Computed values

Li1 Te2 Yb1 (space group R-3m) by hybrid DFT (HSE06) (remark: 4f levels left out) => calculated direct band gap 3.093 eV, hole conductivity effective mass (directional harmonic mean) 0.357 m_e, G_VRH 21.80 GPa, aggregate Young's modulus Y (VRH) 54.82 GPa, C11 76.93 GPa, C12 19.68 GPa
Pt1 S8 Sn2 Ta1 (space group P2/m) by r2SCAN+rVV10 => average volume per atom 21.5 A^3/atom
K2PbSnGeTe4 (space group Cm) by mBEEF => median optical transition energy 3.259 eV
Cd6S2Se3Te (space group Cm), +1.6% biaxial strain in the (001) plane, other dimensions held by hybrid DFT (HSE06) => calculated direct band gap 1.206 eV, E_strain 4.909 meV per atom, mean in-plane stress σ∥ (positive = tensile) 1.659 GPa
LaCaPO (space group R-3m) by MACE-MPA-0 (machine-learned potential) => G_VRH 31.34 GPa, aggregate Young's modulus Y (VRH) 81.28 GPa, C11 96.80 GPa, C12 50.64 GPa, C13 50.86 GPa, C33 101.1 GPa
1T-platinum diselenide, shear strain of +3.6% between the [1-100] and [11-20] directions by vdW-DF2 => density of states N(E) averaged over approximately EF ± 0.2 eV 0.090 states/eV per atom, E_strain 3.479 meV per atom, τ 1.407 GPa
C12H4N4S3 (space group Pna21), at 1.5 GPa by r2SCAN+D3(BJ) => average volume per atom 11.2 A^3/atom; vs lab value: C12H4N4S3 (Pna21) at ambient pressure: volume = 12.41 Å³/atom (173 K, diffraction)
Al2 Ba1 O6 Pb1 (space group R-3) by vdW-DF2 => electron effective mass m* 0.47 m_e
Pd9Ni2Se (space group P4/mmm), on the lattice of Pd9Ni2Te by DFT (r2SCAN) => calculated bandgap 0.00 eV
As2SO5 (space group Cm), at 5 GPa by DFT (r2SCAN) => average volume per atom 12.8 A^3/atom
Ag5Al (space group Cmmm) by PET-OMat-S (machine-learned potential) => average volume per atom 17.3 A^3/atom
V4 W3 (space group I4/mmm) by PET-OMat-S (machine-learned potential) => G_VRH 53.49 GPa, aggregate Young's modulus Y (VRH) 148.4 GPa, C11 330.2 GPa, C12 163.9 GPa, C13 165.3 GPa, C33 331.0 GPa
Cl1 I1 Sc1 (space group P1), under biaxial strain of -1.5% in the (001) plane by DFT-LDA (remark: doubtful: the average over energy may be far from the value at the Fermi level itself, and can even change the other way) => density of states N(E) averaged over approximately EF ± 0.4 eV 0.696 states/eV per atom
C20H17ClN2O4 (space group P1), at 8 gigapascals by HSE06+D3 (remark: doubtful) => electron effective mass m* 2.90 m_e
Ag10 Au2 Ga1 In3 (space group Pmmm) by DFT (PBEsol) => formation energy -0.07 eV atom⁻¹
Pb2SnTiO6 (space group R3m) by SevenNet-l3i5 (machine-learned potential) => formation energy -1.83 eV atom⁻¹
Cu7 Pd2 Sn3 (space group Imm2), in the unit cell of Ni2Cu7Sn3 by hybrid DFT (HSE06) => calculated bandgap 0.00 eV
Ta1 V8 (space group I4/mmm) by DFT (r2SCAN) => average volume per atom 13.9 A^3/atom
Pt1 U1 (space group Cmcm) by WC (remark: doubtful: a label or description may not fit the structure that was computed) => largest single-site spin moment (m_max) 0.761 Bohr magnetons
Mn1 O4 Ti1 (space group P21/c) by SevenNet-0 (machine-learned potential) => lowest optical phonon frequency at Γ (imaginary shown as negative) 69.44 1/cm
C6H10N4O (space group P-1), at 1 gigapascals by vdW-DF-cx => calculated bandgap 3.85 eV
N2 O2 Pt1 (space group R-3m) by r2SCAN+D3(BJ) => median optical transition energy 5.435 eV
Au3 Ce1 Li2 (space group P4/mmm) by MS-B86bl => density of states N(E) averaged over approximately EF ± 0.2 eV 0.929 states/eV per atom
At1 Lu3 O4 (space group P4/mmm) by DFT (r2SCAN) => calculated bandgap 1.81 eV
Eu1 Ni4 Sb2 (space group R-3m) by DFT (PBEsol) => average volume per atom 16.8 A^3/atom
Cu1 Sb3 Ta2 (space group P-4m2) by r2SCAN+SOC => average volume per atom 19.7 A^3/atom
Sr3PbO4 (space group Pm-3m) by DFT (r2SCAN) => formation energy -2.56 eV atom⁻¹
SiN2 (space group Pa-3) by optB86b-vdW => calculated direct band gap 5.902 eV
Rb2UO4 (space group Cmmm) by r2SCAN50 => calculated bandgap 7.66 eV
Hg2 S1 Se3 Zn2 (space group R3m) by DFT (r2SCAN) => average volume per atom 25.2 A^3/atom
In1 Mg4 Pd1 Pt2 (space group R-3m), in the unit cell of Mg4Pt2PdAg by DFT (PBEsol) => density of states N(E) averaged over approximately EF ± 0.2 eV 0.266 states/eV per atom, G_VRH 40.54 GPa, aggregate Young's modulus Y (VRH) 109.6 GPa, C11 206.1 GPa, C12 94.16 GPa, C13 68.76 GPa
GeSeTe (space group Immm), at 1.5 GPa by r2SCAN+D3(BJ)-ATM => density of states N(E) averaged over approximately EF ± 0.2 eV 0.200 states/eV per atom